Computed values

[LDA] BaYSe2F [P4/mmm, No. 123]: energy of formation = -2.6 eV per atom
[r2SCAN] ordered MgSi0.5Ge0.5As2 [I-4, No. 82]: energy of formation = -0.4 eV per atom
[r2SCAN] Ba2CoO3 [Immm, No. 71]: net moment = 0.3 μB per atom
[r2SCAN] InGaAlP3 [Cmc21, No. 36]: volume = 22 Å³ per atom
[Stillinger-Weber (force field)] ordered ZnS0.8Te0.2 [R3m, No. 160], under 3 GPa pressure: lowest optical phonon at the zone centre (negative if imaginary) = 50.64 cm⁻¹
[PET-OMat-S (machine-learned potential)] frankdicksonite (BaF2), under biaxial strain of +1.6% in the (110) plane, other dimensions fixed: energy relative to the unstrained cell = 3.742 meV/atom, mean in-plane stress, positive in tension = 1.767 GPa
[PET-OMAD-S (machine-learned potential)] ordered Hf0.5Zr1.5Ag [P4mm, No. 99]: volume = 20 Å³ per atom
[PBEsol] Ba2NiAgN [P4/mmm, No. 123]: resistivity times mean free path, ρλ (in the basal plane) = 30.17 10⁻¹⁶ Ω m², resistivity times mean free path, ρλ (along c) = 13.22 10⁻¹⁶ Ω m², Poisson's ratio (Hill average) = 0.291, longitudinal speed of sound in a polycrystal = 3.884 km/s, transverse speed of sound in a polycrystal = 2.108 km/s, elastic Debye temperature = 246.0 K
[r2SCAN] ZrSc7Bi4 [I-42m, No. 121]: lowest optical phonon at the zone centre (negative if imaginary) = 62.67 cm⁻¹
[PBEsol+D3] NaAgZnSnS4 [I-4, No. 82]: calculated band gap = 0.9 eV
[BLYP] SrLa2Te2F4 [I4/mmm, No. 139]: hole mass (harmonic mean over directions) = 0.543 m_e
[PBEsol] IrRu [Pmmn, No. 59]: electron-phonon coupling constant λ = 0.510, electrons' mean free path at 300 K = 6.707 nm
[HSE06] Ni3In2Se2 [R-3m, No. 166], -1.5% biaxial strain parallel to (11-20): density of states within about 0.2 eV of the Fermi level = 0.250 states/eV per atom, energy relative to the unstrained cell = 3.550 meV/atom, mean in-plane stress, positive in tension = -2.197 GPa
[HSE06] PtCoO2 delafossite, under 15 GPa pressure: calculated band gap = 0.0 eV [expt.: PtCoO2 (delafossite 3R, R-3m) at ambient pressure: band gap 0 eV (metallic, no gap)]
[LAK] ScRhGa [P-6m2, No. 187]: volume = 17 Å³ per atom
[r2SCAN] ordered In0.5Ga0.5N [Pmc21, No. 26]: energy of formation = -0.3 eV per atom
[LDA] AgCd2InS4 [I-42m, No. 121], -1.5% biaxial strain parallel to (001) (remark: without LO-TO splitting): top optical phonon = 321 cm⁻¹
[LDA] CaSnPbTe3 [Imm2, No. 44]: mean electron mass = 0.14 electron masses
[HSE06] CaLaPd2Sb2 [P-3m1], on the lattice of BaLaPd2Sb2: density of states within about 0.2 eV of the Fermi level = 0.234 states/eV per atom
[r2SCAN] HgCd4S2Se3 [R3m]: volume = 28 Å³ per atom
[HISS] ordered Bi2Te2Se0.5S0.5 [P2/m, No. 10]: calculated smallest direct gap = 0.887 eV
[HSE06] Hf2Sn2O [P4/mmm, No. 123]: energy of formation = -0.7 eV per atom
[PBEsol] wurtzite AlAs [P63mc, No. 186]: energy relative to the zinc blende structure = 5.16 meV/atom
[HSE06] ordered Mg0.5Cd0.5SiP2 [I-4, No. 82]: calculated band gap = 2.1 eV